## Ba3HfO9Zr2 [P4/mmm]
PBE results
volume: 15.1 Å³ per atom

## AlN6Sc3Y2 [Cm]
PBEsol results
volume: 12.0 Å³ per atom

## GeSi6Sn [R3m]
GFN1-xTB (tight binding) results
volume: 23.2 Å³ per atom

## ScInN2 [C2/m]
PET-MAD-S 1.6+D3(BJ) (machine-learned potential) results
volume: 11.8 Å³ per atom

## In2SbAlN4 [I-4]
PBE results
volume: 15.3 Å³ per atom

## BiInP2 [Cm]
PET-OMat-S (machine-learned potential) results
volume: 26.9 Å³ per atom

## AlNbO6Sr2 [P4/mmm]
LDA results
volume: 11.6 Å³ per atom

## MoSiC2 [P3m1], at 12 GPa
PBEsol results
volume: 10.9 Å³ per atom

## Cs3AgS [P63/mmc]
SevenNet-l3i5 (machine-learned potential) results
remark: doubtful: it relaxed to a cell whose proportions differ from the given one's by over 8%
volume: 58.7 Å³ per atom

## B2LiNaO4 [I-4], at 3 GPa
PBE results
volume: 8.0 Å³ per atom

## NbSb2Ta [Imm2]
PET-OMAD-S (machine-learned potential) results
volume: 20.7 Å³ per atom

## In3Ni2Pd [Cmmm]
PBEsol results
volume: 17.9 Å³ per atom

## HfO4Ti [R-3m], at 5 GPa
PBEsol results
volume: 9.7 Å³ per atom

## O2Ti(B) [C2/m]
GFN1-xTB (tight binding) results
volume: 10.6 Å³ per atom
measured: TiO2 (P42/mnm): volume = 10.41 Å³/atom (diffraction)

## Al2GaInN4 [Pm], -0.75% uniaxial strain along [100]
PBEsol results
volume: 11.8 Å³ per atom

## Ge4Ir3Pt [Pm]
PBE results
volume: 16.3 Å³ per atom

## ClIInNa [P4/mmm]
PBE results
volume: 35.8 Å³ per atom

## Al2As2InN [Imm2]
PBE results
volume: 20.2 Å³ per atom

## vacancy-ordered double perovskite Cs2TeCl6 [Fm-3m], -1% uniaxial strain along [110]
PET-MAD-S 1.6 (machine-learned potential) results
volume: 32.4 Å³ per atom
measured: unstrained Cs2TeCl6 (Fm-3m): volume = 31.69 Å³/atom (diffraction)

## MoSi4Ta2Ti [Pmm2]
PBEsol results
volume: 15.1 Å³ per atom

## AuNi [R-3m]
PBEsol results
volume: 13.9 Å³ per atom

## Al2MnPt4Ru [R-3m]
PBEsol results
remark: doubtful
volume: 14.5 Å³ per atom

## InGa2AlO6 [Cm]
PBEsol results
volume: 11.1 Å³ per atom

## Al3Ga2InN6 [P3m1]
PBEsol results
volume: 11.6 Å³ per atom